crystal  symmetry  system  experiment  method  remark  result
Cd₂ZnS₂Te  P3m1, no. 156  -  -  Stillinger-Weber (force field)  -  bulk modulus 68 GPa
ZnTaNO₂  I4/mcm, no. 140  -  -  r2SCAN  -  density 8.542 g/cm³; mean distance to the nearest neighbour 2.068 Å; lattice constant a 5.312 Å; lattice constant c 8.056 Å; mean distance from Zn to its 8 nearest neighbours 2.505 Å
cuprous chromite (CuCrO₂)  Cmcm, no. 63  -1.5% [100] uniaxial strain  unstrained CuCrO2 (R-3m): volume = 10.91 Å³/atom (diffraction)  optPBE-vdW  -  volume 11.0 Å³ per atom
ordered Cs₀.₅Rb₀.₅CdP  P4mm, no. 99  under biaxial strain of -0.8% in the (001) plane  -  PET-MAD-S 1.6+D3(BJ) (machine-learned potential)  -  volume 27.7 Å³ per atom
NaLi₂BrI₂  I4/mmm, no. 139  -  -  HSE06  -  calculated band gap 5.02 eV
Al₂NP  P3m1, no. 156  under 7.5 GPa pressure  -  r2SCANh  -  calculated band gap 0.50 eV
SnZn3Se3Te  R3m  -  -  LDA  -  volume 26.1 Å³ per atom
anti-Ruddlesden–Popper Ca4As2O  I4/mmm  -  -  r2SCAN  -  calculated band gap 1.58 eV
Bi2S2Se  R-3m  -  -  HSE06+D3  -  volume 27.4 Å³ per atom
Na₄H₂O₂BrCl  Pm, no. 6  -  -  r2SCAN  -  volume 15.9 Å³ per atom
manganese (Mn)  R3̄m, no. 166  -  -  MEAM (force field)  without LO-TO splitting  top optical phonon 212 cm⁻¹
intermetallic ScAgGa  P6̄m2, no. 187  -  -  r2SCAN  -  calculated band gap 0.00 eV
intermetallic YAg₂Zn₂  I4/mmm, no. 139  under biaxial strain of -2.4% in the (110) plane  -  PBEsol  without LO-TO splitting  top optical phonon 260 cm⁻¹
barium tungsten sulfide BaWS₄  I4₁/a, no. 88  -  -  PET-OMat-S (machine-learned potential)  without LO-TO splitting  top optical phonon 468 cm⁻¹
ordered Sc₀.₅In₀.₂₅Al₀.₂₅N  R3̄m, no. 166  -  -  PET-MAD-S 1.6 (machine-learned potential)  -  shear modulus (Hill average) 130.8 GPa; Young's modulus (Hill average) 325.5 GPa; elastic constant C11 410.8 GPa; elastic constant C12 129.2 GPa; elastic constant C13 96.21 GPa; elastic constant C33 443.0 GPa
ordered CuInSe₁.₅S₀.₅  C2, no. 5  under 4 GPa pressure  -  HSE06  -  volume 22.7 Å³ per atom